Calculated properties

HSEsol gives naquite (FeSi) (remark: doubtful: the step to a band edge, which was taken from another method's bands, may not hold here) a calculated minimum direct band gap of 1.381 eV. Experimentally, it has a smallest direct gap of 0.07 eV (cubic FeSi (B20), single crystal, 7 K, spectroscopic ellipsometry).

PBE gives PtCuAl2 (space group P-3m1) a density of electronic states g(E) within roughly 0.2 eV on either side of the Fermi level of 0.394 states/eV per atom and an avg. Fermi velocity vF of 8.656 10⁵ m/s.

PBE+D3(BJ) predicts that B2NP (space group P3m1) (under an applied pressure of 4 GPa) has a mean atomic volume of 9 Å^3/atom.

r2SCAN gives Mg2TlAl (space group F-43m) (on the lattice of Mg2TlIn) (remark: doubtful) an avg. Fermi velocity vF of 9.331 10⁵ m/s.

PBEsol predicts that cubic perovskite BaLiH3 has a volumetric mass density of 4.016 g cm⁻³, a mean nearest-neighbor separation of 2.130 angstrom, a lattice parameter a of 3.934 angstrom and an average nearest-neighbor distance at the 2-coordinate H site of 1.967 angstrom. When it is measured, the density is 3.756 g/cm³ (perovskite, X-ray powder diffraction) and a = 4.023 Å (inverse cubic perovskite, 298 K, XRD).

PBEsol gives ordered Sr0.5Ca0.5Cd2Sb2 (space group P-3m1) (-1% biaxial strain parallel to (0001)) a mean atomic volume of 28 Å^3/atom.

PBE+D3(BJ) gives Mo2S3Se (space group P21/m) (+0.5% uniaxial strain along [010]) a lattice parameter a of 5.496 angstrom, a lattice parameter b of 3.195 angstrom, a length of lattice vector c of 12.28 angstrom, a volumetric mass density of 5.655 g cm⁻³, a mean nearest-neighbor separation of 2.419 angstrom and a shortest Se–neighbor distance in the first coordination shell of 2.519 angstrom.

PBE+D3(BJ) predicts that ordered GaSe0.5S0.5 (space group P-6m2) (-2.4% strain applied along the [1-100] axis) has a mean transverse strain ε_trans of 0.577 %.